Calculated properties

YCu₄Al₂ [I4/mmm]
functional: TM
average DOS within approximately ±0.2 eV of the Fermi level: 0.385 states/eV per atom

Tl₂PdHgI₆ [C2/m]
functional: SevenNet-l3i5 (machine-learned potential)
minimum optical phonon frequency ω_min at the Γ point (imaginary modes negative): 13.76 1/cm

Ba3CaBe2N4 [Amm2]
functional: DFT-PBEsol
remark: doubtful
average high-frequency dielectric constant: 6.632
directionally averaged long-wavelength refractive index: 2.575

SrCu2Al9 [P6/mmm]
functional: DFT-HSE06
average DOS within approximately ±0.4 eV of the Fermi level: 0.325 states/eV per atom

Lu₂CN₂O₂ [P6₃/mmc]
functional: WC
remark: doubtful: it includes the strain energy of another functional's geometry
formation enthalpy: -2.2 eV per atom

CrFeCoSi [F-43m]
functional: DFT-r2SCAN
average DOS within approximately ±0.2 eV of the Fermi level: 0.524 states/eV per atom
average band velocity magnitude at EF: 1.886 10⁵ m/s
spin polarisation near the Fermi level: 99.82 %
maximum spin magnetic moment on a single atom: 1.813 Bohr magnetons

Sc2Ga2InN5 [Immm]
functional: DFT-HSE06
atomic volume: 11 Å³/atom

IrCuAl₂ [Cmme]
functional: DFT-r2SCAN
atomic volume: 13 Å³/atom

SiGe [P-3m1]
functional: DFT-PBEsol
atomic volume: 21 Å³/atom

IrRhIn2 [Pmmm]
functional: PET-MAD-S 1.6 (machine-learned potential)
remark: doubtful: it relaxed to a cell whose proportions differ from the given one's by over 8%
minimum optical phonon frequency ω_min at the Γ point (imaginary modes negative): 100.6 1/cm

purple plague (AuAl₂) [Fm3̄m], under biaxial strain of -1.5% in the (111) plane
functional: DFT-HSE06
atomic volume: 18 Å³/atom
experimental value: unstrained AuAl2 (Fm-3m): volume 18.00 Å³/atom (diffraction)

BaAg₂GeSSe₃ [P1], ε = +2% along [100], all other strain components zero
functional: CAM-B3LYP
calculated minimum direct energy gap: 4.159 eV

ZrSc₂Pt₃Pd₃In₃ [Imm2], +2% biaxial strain parallel to (100), zero out-of-plane strain
functional: HISS
average DOS within approximately ±0.4 eV of the Fermi level: 0.388 states/eV per atom
E(ε) − E(0): 14.18 meV atom⁻¹
direction-averaged in-plane stress σip (positive for tension): 6.128 GPa

TiRuAl₆ [P4/mmm]
functional: PET-OMAD-S (machine-learned potential)
remark: without LO-TO splitting
top zone-centre optical mode: 366 1/cm

Sn4Si3C [P3m1], +2.25% biaxial strain in the (0001) plane, other dimensions held
functional: DFT-HSE06
calculated E_gap: 0.0 eV

MgAg₂SiSe₄ [I4̄2m], uniaxially strained by -3% along [001]
functional: DFT-PBEsol
remark: without LO-TO splitting
top zone-centre optical mode: 397 1/cm

La₂YO₃ [P3̄m1], under biaxial strain of -2.4% in the (0001) plane
functional: DFT-PBEsol
minimum optical phonon frequency ω_min at the Γ point (imaginary modes negative): 103.7 1/cm

Ca2Pb3Bi2O2 [P-4m2]
functional: DFT-HSE06
atomic volume: 26 Å³/atom

KLi₂F₃ [Immm]
functional: SevenNet-l3i5 (machine-learned potential)
remark: without LO-TO splitting
top zone-centre optical mode: 441 1/cm

ZrPdIn [P6₃/mmc]
functional: DFT-HSE06
K0: 125 GPa

Pb₃HgSe₂Te₂ [R3̄m]
functional: BEEF-vdW
remark: doubtful: it includes the strain energy of another functional's geometry
formation enthalpy: -0.3 eV per atom

IrPt [P4/nmm]
functional: DFT-r2SCAN
c13: 234.0 GPa
c33: 444.3 GPa
c44: 127.0 GPa
VRH Poisson's ratio: 0.317
speed of sound (longitudinal, polycrystalline): 4.749 km/s
vt (polycrystal): 2.457 km/s

Hg₂SSe [I4̄2d]
functional: DFT-PBEsol
minimum optical phonon frequency ω_min at the Γ point (imaginary modes negative): 20.18 1/cm
lattice contribution to the thermal conductivity normal to the c axis at 300 K: 1.031 W m⁻¹ K⁻¹

LiNbO3-type LiTaO₃, external pressure of 5 GPa
functional: r2SCANh
calculated E_gap: 5.3 eV
experimental value: LiTaO3 (R3c) at ambient pressure: band gap 4.8 eV

BiOF [P6₃mc]
functional: DFT-r2SCAN
atomic volume: 14 Å³/atom
experimental value: BiOF (P4/nmm): volume 14.66 Å³/atom (diffraction)

CsRbLi₂Se₂ [P4mm]
functional: DFT-r2SCAN
orientationally averaged effective hole mass (harmonic average): 0.987 mₑ

ScPtRhIn [F4̄3m]
functional: DFT-r2SCAN
minimum optical phonon frequency ω_min at the Γ point (imaginary modes negative): 104.4 1/cm

CaZn₃SeTe₃ [R3m], +1.6% biaxial strain parallel to (0001), zero out-of-plane strain
functional: DFT-r2SCAN
remark: without LO-TO splitting
top zone-centre optical mode: 223 1/cm

YZrO₂ [P4/mmm]
functional: DFT (LDA)
average DOS within approximately ±0.2 eV of the Fermi level: 0.398 states/eV per atom
average band velocity magnitude at EF: 6.868 10⁵ m/s

Cs₅AgCl₄ [I4/mmm], uniaxially strained by +1.6% along [001]
functional: DFT-HSE06
minimum optical phonon frequency ω_min at the Γ point (imaginary modes negative): 16.88 1/cm

AuAgCu₂ [I4/mmm]
functional: DFT-r2SCAN
formation enthalpy: 0.0 eV per atom

palmierite-type Ba3Nb2O8 [R-3m]
functional: DFT-HSE06
atomic volume: 17 Å³/atom
experimental value: volume 17.29 Å³/atom (diffraction)